Computed values

Crystal  Symmetry  Functional  Remark  Formation energy [eV per atom]  experimental value
La$_2$Sn$_2$Ge  Cmcm, no. 63  MS1  doubtful: it includes the strain energy of another functional's geometry  -0.73  -
Ba$_2$Ca$_2$Zn$_2$AsPBi$_2$  Cm, no. 8  SOGGA  -  -0.82  -
Pt$_4$In$_3$Tl  Fmmm, no. 69  PBEsol  -  -0.25  -
AgGaSeTe  R3m, no. 160  rVV10  -  0.01  -
Ti$_2$MnFePt$_2$Al$_2$  P-4m2, no. 115  PBEsol  -  -0.75  -
molybdenum ditelluride (MoTe$_2$)  P6$_3$mc, no. 186  r2SCAN+rVV10  -  -0.12  MoTe2 (P21/m): formation enthalpy = -84 kJ/mol (powder, 298.15 K, quoted from O'Hare and Hope)
MgLa$_2$Li$_3$Al$_4$  P-4m2, no. 115  HSE06  -  -0.21  -
2H-niobium disulfide  -  HSE06+D3(BJ)  -  -1.25  NbS2 (phase not stated): formation enthalpy = -356 kJ/mol, or -1.23 eV/atom (298.15 K)
MgAl$_2$SiO$_6$  R3, no. 146  SCAN+rVV10  doubtful: it includes the strain energy of another functional's geometry  -3.26  -
NiMn$_2$NbO$_6$  P1, no. 1  HSE06  -  -2.11  -
ScZr$_2$Ag$_3$Al$_3$  Amm2, no. 38  HSE06  -  -0.31  -
Ga$_4$NbO$_8$  C2/m, no. 12  PBEsol  -  -2.11  -
Al$_4$NSb$_3$  Cm, no. 8  BLYP  -  -0.37  -
MgLa$_3$Ru  Pm-3m, no. 221  r2SCAN-L  -  -0.18  -
HfRhPdZn  I-4m2, no. 119  r2SCAN  -  -0.81  -
Ir$_2$ZnGa  Fm-3m, no. 225  PBEsol  -  -0.34  -
AlGa  R-3m, no. 166  PBEsol  -  0.02  -
Rh$_2$Au$_4$In$_7$Sn  Pm, no. 6  PET-OMat-S (machine-learned potential)  -  -0.23  -
Mn$_2$RuAuSb$_2$  P-4m2, no. 115  r2SCAN  -  -0.21  -
MgBeCd$_2$Te$_4$  P3m1, no. 156  r2SCAN  -  -0.59  -
BaCaMg$_4$P$_4$  Cmmm, no. 65  PET-OMAD-S (machine-learned potential)  -  -0.83  -
CaAg$_2$SnS$_4$  I-42m, no. 121  HSE06  -  -0.78  -
BaSrRu$_2$Rh$_4$In$_8$  P2/m, no. 10  HSE06  -  -0.42  -
chalcopyrite CdGeP2  I-42d  rSCAN  doubtful: it includes the strain energy of another functional's geometry  -0.17  formation enthalpy = -97.2 kJ/mol
BaCa$_2$CuSi$_2$O$_8$  P-3m1, no. 164  SevenNet-0 (machine-learned potential)  -  -2.61  -
IrGe  C2/m, no. 12  optPBE-vdW  -  -0.17  IrGe (Pnma): formation enthalpy = -66.21 kJ/mol (direct synthesis calorimetry)
BiTaSe$_4$  C2/m, no. 12  BEEF-vdW  doubtful: it includes the strain energy of another functional's geometry  -0.48  -
Y$_3$Co$_2$Sn$_3$  C2/m, no. 12  MS1  doubtful: it includes the strain energy of another functional's geometry  -0.55  -
Hf3MoCo2Ge3  Amm2  SevenNet-0 (machine-learned potential)  -  -0.64  -
MgGeIn2Sb2O8  Cm  GAM  doubtful: it includes the strain energy of another functional's geometry  -1.29  -
BaScSiF  P4/nmm, no. 129  PET-MAD-S 1.6 (machine-learned potential)  -  -1.95  -
C$_5$H$_4$Br$_2$OS$_2$  C2/c, no. 15  rVV10  -  -0.24  -